* FeRu3Ga12 (space group Amm2): HSE06 (remark: without LO-TO splitting) highest phonon wavenumber at q = 0 (without LO–TO splitting) 329 cm^-1
* HgZn3S3Te (space group R3m): PET-MAD-S 1.6+D3(BJ) (machine-learned potential) minimum optical phonon frequency ω_min at the Γ point (imaginary modes negative) 16.29 cm^-1
* AgGeSeS2 (space group C2/m), +3% biaxial strain in the (001) plane, other dimensions held: rVV10 (remark: without LO-TO splitting) highest phonon wavenumber at q = 0 (without LO–TO splitting) 357 cm^-1
* TlSe-type KInS2: TASK (remark: doubtful) CBM effective mass 0.42 m_0
* monoclinic Ga1 Mg1 Se2 Te2 Tl1 (space group C2, #5): LMBJ (remark: doubtful) CBM effective mass 0.31 m_0
* tetragonal Cs2 F3 K1 (space group I4/mmm, #139): MS1 CBM effective mass 0.70 m_0
* WNi3Ga2 (space group P4/mmm): HSE06 (remark: without LO-TO splitting) highest phonon wavenumber at q = 0 (without LO–TO splitting) 237 cm^-1
* rhombohedral Cd2 S3 Te1 Zn2 (space group R3m, #160): HSE06 calculated energy gap 0.52 eV
* ScCuAu3Sn (space group R3m): r2SCAN formation energy -0.27 eV atom⁻¹
* antifluorite Li2O, +4.5% axial strain along [001] at fixed cross-section: BLYP elastic strain energy 9.938 meV/atom, tension-positive uniaxial stress 8.577 GPa
* tetragonal Cu1 Zr4 (space group I4/mmm, #139): PBEsol V/N 20.0 Å3/atom
* Cu3Au-type TiPt3: WC+SOC calculated energy gap 0.00 eV
* monoclinic Cl2 H2 K1 Na3 O2 (space group Pm, #6): PBEsol CBM effective mass 0.43 m_0
* hcp Al, -1.6% [0001] uniaxial strain: PBEsol density of states N(E) averaged over approximately EF ± 0.2 eV 0.409 states/eV per atom, mean Fermi speed 14.99 10⁵ m/s, tension-positive uniaxial stress -2.064 GPa
* cubic Nb3 Rh1 (space group Pm-3n, #223), -0.75% biaxial strain parallel to (001): r2SCAN-L calculated energy gap 0.00 eV [experimental value: unstrained Nb3 Rh1 (Pm-3n): band gap 0 eV (a metal, no gap)]
* anduoite (RuAs2), +3% axial strain along [001] at fixed cross-section: PBE0 (remark: doubtful: the k-points may have missed a band edge, or a crossing of bands) calculated energy gap 1.77 eV [experimental value: unstrained RuAs2 (Pnnm): optical gap 0.8 eV (300 K, direct, approximate)]
* rhombohedral Cd7 S2 Se2 Te3 (space group R3m, #160): PBEsol+D3(BJ) (remark: doubtful: it includes the strain energy of another functional's geometry) formation energy -0.39 eV atom⁻¹
* orthorhombic C1 Si1 (space group Imm2, #44): PBEsol V/N 10.8 Å3/atom [experimental value: C1 Si1 (51-layer polytype, R3m): volume 10.34 Å³/atom (diffraction)]
* rhombohedral Al5 N2 P3 (space group R3m, #160): HSE03 calculated energy gap 0.41 eV
* Li2ZnSiSe2S2 (space group C2): HSE06 minimum optical phonon frequency ω_min at the Γ point (imaginary modes negative) 83.68 cm^-1
* hexagonal Hf1 O2 Sc1 (space group P63/mmc, #194), constrained to the ScHfN2 lattice: HSE06 calculated energy gap 0.00 eV
* tetragonal Ag1 B2 Li1 S4 (space group I-4, #82): r2SCAN CBM effective mass 0.44 m_0
* trigonal Hf1 Lu1 O6 Sb1 (space group P312, #149): LDA (remark: doubtful: it includes the strain energy of another functional's geometry) formation energy -3.01 eV atom⁻¹
* SnZrCl6 (space group R-3), -0.8% uniaxial strain along [0001]: r2SCAN minimum optical phonon frequency ω_min at the Γ point (imaginary modes negative) 42.24 cm^-1
* tetragonal Al3 B1 N2 P2 (space group P-4m2, #115): r2SCAN+rVV10 (remark: doubtful) CBM effective mass 0.37 m_0
* monoclinic Ag1 Bi3 O6 (space group P2/m, #10), constrained to the CuBi3O6 lattice: MACE-MPA-0 (machine-learned potential) minimum optical phonon frequency ω_min at the Γ point (imaginary modes negative) 57.24 cm^-1
* cubic Ca1 F6 Ti1 (space group Fm-3m, #225): r2SCAN+rVV10+SOC formation energy -3.93 eV atom⁻¹
* trigonal Au2 Cu9 Pt1 (space group P-3m1, #164): PBEsol (remark: without LO-TO splitting) highest phonon wavenumber at q = 0 (without LO–TO splitting) 233 cm^-1
* monoclinic Cu2 Hf1 Te3 (space group P21/m, #11): PET-OMat-S (machine-learned potential) arithmetic mean of the Voigt and Reuss shear moduli 18.50 GPa, Hill Young's modulus EH 46.79 GPa, Poisson's ratio from the Hill-averaged bulk and shear moduli 0.264, longitudinal wave velocity of the polycrystalline aggregate 2.782 km s⁻¹, transverse elastic wave velocity in the polycrystal 1.575 km s⁻¹, Debye temperature from elastic wave velocities 177.1 K
* trigonal N5 Nb2 V1 Zr2 (space group P3m1, #156): LDA (remark: doubtful: it includes the strain energy of another functional's geometry) formation energy -1.79 eV atom⁻¹
* tetragonal Ge1 Ti1 (space group P4/mmm, #123): OFR2 formation energy 0.05 eV atom⁻¹
* rhombohedral Ga1 Hf2 N1 (space group R3m, #160): OFR2 formation energy -1.25 eV atom⁻¹